DFT results

Ca3CoC4 [C2/m] / r2SCAN meta-GGA / lattice constant a 15.19 Å / lattice constant b 3.588 Å / lattice constant c 4.614 Å / density 3.087 g/cm³ / mean distance to the nearest neighbour 1.835 Å / β of the conventional cell 103.6 °
rhombohedral niobium disulphide [R-3m] / r²SCAN+D3(BJ) / lattice constant a 3.370 Å / lattice constant c 18.10 Å / density 4.394 g/cm³ / mean distance to the nearest neighbour 2.473 Å / shortest distance from S to its first shell of neighbours 2.473 Å / longest distance from S to its first shell of neighbours 2.473 Å [experiment: NbS2 (rhombohedral, R3m): density = 4.4 g/cm³ (298 K)]
monoclinic C3IN [P2_1/m] / HSE06+D3 / lattice constant a 5.564 Å / lattice constant b 6.849 Å / lattice constant c 6.099 Å / density 2.534 g/cm³ / mean distance to the nearest neighbour 1.343 Å / β of the conventional cell 93.81 °
tetragonal CdCuOS [P4/nmm] / r2SCAN meta-GGA / lattice constant a 3.805 Å / lattice constant c 8.958 Å / density 5.736 g/cm³ / mean distance to the nearest neighbour 2.313 Å / shortest distance from Cu to its first shell of neighbours 1.934 Å / longest distance from Cu to its first shell of neighbours 1.934 Å
In3Al2P3As2 [R3m], at 3 GPa / HSE06 hybrid DFT / lattice constant a 4.054 Å / lattice constant c 49.83 Å / density 4.505 g/cm³ / mean distance to the nearest neighbour 2.453 Å / shortest distance from In to its first shell of neighbours 2.501 Å / longest distance from In to its first shell of neighbours 2.589 Å
zinc-blende aluminum nitride / r2SCAN meta-GGA / lattice constant a 4.367 Å / density 3.269 g/cm³ / mean distance to the nearest neighbour 1.891 Å / mean distance from Al to its 4 nearest neighbours 1.891 Å [experiment: a = 4.38 Å (zincblende, metastable polytype); AlN (point group 6mm, P63mc): density = 3.26 g/cm³]
InBiTa2O8 [P-1], +1.6% biaxial strain in the (001) plane / HSE06 hybrid DFT / lattice constant a 5.447 Å / lattice constant b 7.725 Å / lattice constant c 7.560 Å / density 8.677 g/cm³ / mean distance to the nearest neighbour 1.986 Å / shortest distance from Bi to its first shell of neighbours 2.216 Å
cubic F6HfNb [Fm-3m] / r2SCAN meta-GGA (remark: doubtful: a missing or small moment may come from starting with too little spin, or none) / lattice constant a 8.307 Å / density 4.465 g/cm³ / mean distance to the nearest neighbour 2.037 Å
hexagonal InTm2 [P6_3/mmc] / DFT (PBEsol) / lattice constant a 5.299 Å / lattice constant c 6.746 Å / density 9.166 g/cm³ / mean distance to the nearest neighbour 3.164 Å / shortest distance from In to its first shell of neighbours 3.059 Å / longest distance from In to its first shell of neighbours 3.493 Å [experiment: a = 5.274, c = 6.621 Å (powder)]
tetragonal ordered ZnS0.25Se0.5Te0.25 [I-4] / DFT (PBEsol) / lattice constant a 5.677 Å / lattice constant c 11.32 Å / density 5.271 g/cm³ / mean distance to the nearest neighbour 2.404 Å / mean distance from Zn to its 4 nearest neighbours 2.459 Å
orthorhombic AuCuPd2V6 [Amm2], -3% uniaxial strain along [001] / r2SCAN meta-GGA / lattice constant a 4.321 Å / lattice constant b 4.326 Å / lattice constant c 14.71 Å / density 9.407 g/cm³ / mean distance to the nearest neighbour 2.574 Å / shortest distance from Cu to its first shell of neighbours 2.633 Å
KClF [I4/mmm] / r2SCAN meta-GGA / lattice constant a 3.764 Å / lattice constant c 18.48 Å / density 2.372 g/cm³ / mean distance to the nearest neighbour 2.369 Å / mean distance from K to its 5 nearest neighbours 2.664 Å
orthorhombic Rh3V2 [Immm], at 16 GPa / r2SCAN meta-GGA / lattice constant a 2.674 Å / lattice constant b 3.509 Å / lattice constant c 13.64 Å / density 10.65 g/cm³ / mean distance to the nearest neighbour 2.542 Å / shortest distance from V to its first shell of neighbours 2.520 Å
MgCuZn2Se4 [I-42m] / r2SCAN meta-GGA / lattice constant a 5.646 Å / lattice constant c 11.55 Å / density 4.823 g/cm³ / mean distance to the nearest neighbour 2.431 Å / mean distance from Zn to its 4 nearest neighbours 2.450 Å
rhombohedral CGeSi8 [R3m], at 8 GPa / r2SCAN meta-GGA / lattice constant a 3.635 Å / lattice constant c 45.08 Å / density 2.987 g/cm³ / mean distance to the nearest neighbour 2.180 Å / shortest distance from C to its first shell of neighbours 1.889 Å / longest distance from C to its first shell of neighbours 1.889 Å
tetragonal OSb2Sr4 [I4mm], -1.2% biaxial strain in the (001) plane / r2SCAN meta-GGA / lattice constant a 4.915 Å / lattice constant c 17.55 Å / density 4.779 g/cm³ / mean distance to the nearest neighbour 2.871 Å / shortest distance from Sr to its first shell of neighbours 2.466 Å / longest distance from Sr to its first shell of neighbours 3.952 Å